Q: What does r2SCAN give for HfNb2C2 (space group C2/m)?
A: The density of states within about 0.4 eV of the Fermi energy is 0.313 states/eV per atom.

Q: What does r2SCAN+SOC give for a neutral germanium vacancy (3-fold site) in Sr2Au2Ge3 (space group P2_1/m) (28-atom host supercell)?
A: The density of states within about 0.4 eV of the Fermi energy is 0.352 states/eV per atom.

Task: estimate the r2SCAN+D3(BJ) result for tellurium replacing selenium (3-fold site) in Sb8Se3 (space group C2/m) (1 out of 9).
Answer: density of states within about 0.4 eV of the Fermi energy 0.146 states/eV per atom

Q: What does HISS give for a neutral copper antisite on the aluminum site (site 1 of 3) in La2Ir3CuAl4 (space group C222) (30-atom host supercell)?
A: The density of states within about 0.4 eV of the Fermi energy is 0.488 states/eV per atom.

Task: estimate the PBEsol result for a neutral manganese antisite on the niobium site in Nb2Mn3Pt (space group R-3m) (24-atom host supercell).
Answer: density of states within about 0.4 eV of the Fermi energy 1.145 states/eV per atom, spin polarization near EF 0.66 %, total spin moment per cell 2.664 Bohr magnetons and maximum site-projected spin moment 3.062 Bohr magnetons

Q: What does AM05+U give for zirconium replacing lanthanum in LaIrAl3 (space group I4mm) (1 out of 5)?
A: The density of states within about 0.4 eV of the Fermi energy is 0.570 states/eV per atom.

Task: estimate the HSE06+D3(BJ) result for FGT (space group P6_3/mmc).
Answer: density of states within about 0.4 eV of the Fermi energy 0.289 states/eV per atom, spin polarization near EF -9.52 % and maximum site-projected spin moment 3.165 Bohr magnetons
Experimentally, it has an ordered moment of 1.625 μB (for Fe, saturation moment per Fe at 0 K).

Task: estimate the r2SCAN+rVV10 result for Ta substituting for V (6-fold site) in Mo2V2STe7 (space group P3m1) (1 in 6).
Answer: density of states within about 0.4 eV of the Fermi energy 0.345 states/eV per atom, spin polarization near EF 23.01 %, total spin moment per cell 6.142 Bohr magnetons and maximum site-projected spin moment 1.524 Bohr magnetons

Task: estimate the AM05 result for arsenic replacing silicon in HfNi2Si2 (space group I4/mmm) (1 out of 18).
Answer: density of states within about 0.4 eV of the Fermi energy 0.518 states/eV per atom

Task: estimate the PBEsol result for aluminum replacing germanium in LaAg2SnGe (space group I4mm) (1 out of 5).
Answer: density of states within about 0.4 eV of the Fermi energy 0.300 states/eV per atom

Task: estimate the HSE06 result for substitutional cobalt in gray antimony (Sb) (1 out of 32).
Answer: density of states within about 0.4 eV of the Fermi energy 0.246 states/eV per atom

Q: What does r2SCAN give for Co4Ni2Al9 (space group R3)?
A: The density of states within about 0.4 eV of the Fermi energy is 0.607 states/eV per atom and the mixing energy relative to Co2Al3 and Ni2Al3 in the P-3m1 structure is -2.634 meV per atom.